Simulation summary

formula  symmetry  method  result  experiment
Ta2FeCoRh2Zn2  P-4m2  DFT-r2SCAN  magnetization M 0.03 μ_B/atom  -
CuAlCOCl4  P-1  r2SCAN+rVV10  mean net atomic charge of Cu from Bader analysis 0.74 e; mean net atomic charge of Al from Bader analysis 2.46 e; mean net atomic charge of C from Bader analysis 1.09 e; mean net atomic charge of O from Bader analysis -1.17 e; mean net atomic charge of Cl from Bader analysis -0.78 e  -
Cs2HgOH  P21/m  r2SCAN+rVV10  unscreened Drude plasma frequency ħω_p 2.53 eV; lowest principal unscreened plasma frequency 0.94 eV; lowest-energy plasmon 2.32 eV; interband transition threshold 0.33 eV; width of the transparent region above the plasmon frequency 1.37 eV; solar absorptance αs (opaque) 64 %  -
Ca4SiN4  P-1  DFT-r2SCAN  average volume per atom 14.5 Å^3/atom  Ca4SiN4 (P21/c): volume 15.05 Å³/atom (293 K, diffraction)
C4H4CaO6  C2/c  r2SCAN+rVV10  energy offset between the first and second valence bands 0.05 eV  -
HfVMo  Imma  DFT-r2SCAN  mean Bader atomic volume of hafnium 15.5 Å³; mean Bader atomic volume of vanadium 14.0 Å³; mean Bader atomic volume of molybdenum 21.4 Å³  -
C19H15N3O3  P-1  r2SCAN+rVV10  first-neighbor distance r(H–N) 1.02 angstrom; first-neighbor distance r(C–H) 1.08 angstrom; first-neighbor distance r(C–N) 1.15 angstrom; first-neighbor distance r(C–O) 1.23 angstrom; first-neighbor distance r(O–N) 1.23 angstrom; closest C–C contact distance 1.35 angstrom  -
ScTiCoNi  F-43m  DFT-r2SCAN  absorption cross section per particle volume (C_abs/V) for a small sphere immersed in water, 400 to 700 nm 14 μm²/μm³; absorption cross section per particle volume (C_abs/V) for a small sphere immersed in water, 700 to 1350 nm 6.2 μm²/μm³  -
HfTaAl4  F-43m  DFT-r2SCAN  formation energy from the elements -0.38 eV atom⁻¹  -
Y2AlSi  Pmc21  DFT-r2SCAN  average volume per atom 23.4 Å^3/atom  -
Er2O2Se  P-3m1  DFT-r2SCAN  effective mass of electrons 0.63 m_e  -
Y2NiCu3Ge4  P-4m2  DFT-r2SCAN  number of electrons in occupied 4s states per Ge atom 1.5; centroid of the occupied Ge 4s PDOS (EF = 0) -9.05 eV; number of electrons in occupied 4p states per Ge atom 3.2; centroid of the occupied Ge 4p PDOS (EF = 0) -3.56 eV  -